Simulation summary

1. Ge1 Pb3 Sn2 (P3m1, No. 156): PET-MAD-S 1.6 (machine-learned potential) (remark: without LO-TO splitting) highest optical phonon frequency at Γ 180 cm-1
2. MgGeZnO3 (P3m1), on the lattice of MgCdZnO3: DFT-r2SCAN electron band mass 0.52 m_0
3. Cl2 Mo1 P2 W1 (P$\bar{6}$m2, No. 187): PBE+D3(BJ) mean density of states in a window of roughly ±0.2 eV centred on E$_F$ 0.672 states/eV per atom, Voigt–Reuss–Hill shear modulus 32.12 GPa, aggregate Young's modulus Y (VRH) 83.19 GPa, single-crystal elastic constant C11 156.0 GPa, single-crystal elastic constant C12 88.01 GPa, single-crystal elastic constant C13 32.97 GPa
4. As4 Ga1 In3 (P$\bar{4}$3m, No. 215): DFT-PBE (remark: doubtful: the k-mesh, or the interpolation on it, may be too coarse) H$_V$ (empirical estimate) 3.149 GPa, polycrystalline P-wave velocity 3.868 km/s, polycrystalline shear wave velocity 1.989 km/s, Debye temperature from elastic wave velocities 218.1 K
5. WO2Br2 (Pmma), +1% uniaxial strain along [100], other dimensions held: rev-vdW-DF2 calculated electronic band gap 0.59 eV
6. Al1 O4 Ru2 (Fd$\bar{3}$m, No. 227), lattice fixed to that of Fe$_2$AlO$_4$: DFT-PBEsol (remark: doubtful) mean density of states in a window of roughly ±0.4 eV centred on E$_F$ 0.521 states/eV per atom, spin polarization near the Fermi level -30.21 %
7. MgZn2O3 (Cmc21), +3% biaxial strain in the (001) plane: DFT-PBE volume 12.7 Å^3/atom
8. C14 Laves phase NbFe2 (P63/mmc), spins ferromagnetic: DFT-PBE volume 13.0 Å^3/atom
9. Ge1 O4 Sn3 (Cm, No. 8), pressure: 2 GPa: rev-vdW-DF2 longest Ge–X distance (X = first-shell neighbor) 1.951 Å, ΔV/V$_0$ -6.041 %
10. wurtzite MgO (P6$_3$mc, No. 186): DFT-PBEsol (remark: without LO-TO splitting) highest optical phonon frequency at Γ 526 cm-1 [measured: MgO (rocksalt, Fm-3m): highest zone-centre phonon 396 cm⁻¹ (single crystal, 300 K, infrared spectroscopic ellipsometry)]
11. YAgVO4 (P4/nmm): PBE+U ΔE$_f$ -2.52 eV per atom
12. 3C-SiC, [001], [110] shear strain component = +3%: GW (G₀W₀@LDA) calculated electronic band gap 2.13 eV [measured: unstrained SiC (3C, F-43m): band gap 2.23 eV (300 K)]
13. Hf1 Sn1 Te4 (P4/mmm, No. 123), pressure: 1 GPa: r²SCAN+rVV10 mean density of states in a window of roughly ±0.2 eV centred on E$_F$ 0.558 states/eV per atom
14. Hg1 S1 (P6$_3$mc, No. 186), initial space group P63mc, form 1: DFT-r2SCAN volume 26.2 Å^3/atom [measured: Hg1 S1 (F-43m): volume 25.05 Å³/atom (diffraction)]
15. Sr3InCrO6 (R-3c): PBE+U a 9.807 Å, unit-cell parameter c 11.32 Å
16. L12 Ni$_3$Pt (Pm$\bar{3}$m, No. 221): AM05 total magnetic moment per atom 0.51 μB/atom [measured: saturation moment per atom 0.38 μB (Cu3Au type (L1_2), ordered, annealed, ordered; extrapolated to 0 K)]